DFT results

With HISS, we obtain for Se incorporated on the I sublattice (next to 1 Bi, 4 I, 4 O and 4 Y) in a sheet of Bi1 I2 O2 Y1 (sublattice concentration 1/8) a computed widest gap near the Fermi level of 1.752 eV, a computed gap between filled and empty levels of 1.180 eV, a net spin moment of the cell of 1 μB and a largest spin moment on one atom of 0.766 μB.
Calculations on a neutral Ga self-interstitial in Ga2 S1 Se2 (#109) (50-atom simulation cell) with mBEEF yield a computed widest gap near the Fermi level of 2.378 eV and a computed gap between filled and empty levels of 0.000 eV.
With HSE06 hybrid DFT, we obtain for CdZn5S6 (Cm) a computed widest gap near the Fermi level of 3.079 eV and a computed gap between filled and empty levels of 3.079 eV.
In experiments on undoped GaAs0.4P0.6 (alloy, F-43m), the band gap is 2.1 eV (300 K). Calculations on a neutral vacant P site (site 2 of 2) in As2 Ga5 P3 (#44) (50-atom simulation cell) with PBEsol+D3 yield a computed widest gap near the Fermi level of 0.499 eV and a computed gap between filled and empty levels of 0.000 eV.
With DD-RSH-CAM, we obtain for Cl substituting for F in Cs4HF3 (Pm-3m) (1 in 12) a computed widest gap near the Fermi level of 5.924 eV and a computed gap between filled and empty levels of 5.924 eV.
With B3PW91, we obtain for Ce incorporated on the Sr sublattice in strontium peroxide (#63) (sublattice concentration 1/12) (remark: doubtful) a computed widest gap near the Fermi level of 2.788 eV.
With DFT (PBEsol), we obtain for K incorporated on the Ba sublattice in Ba1 O6 Pb1 Sn2 (#25) (sublattice concentration 1/4) a computed widest gap near the Fermi level of 1.111 eV and a computed gap between filled and empty levels of 0.000 eV.
Calculations on a neutral H vacancy in SrH4O2I2 (C2/m) (27-atom cell) with N12 yield a computed widest gap near the Fermi level of 2.943 eV and a computed gap between filled and empty levels of 0.888 eV.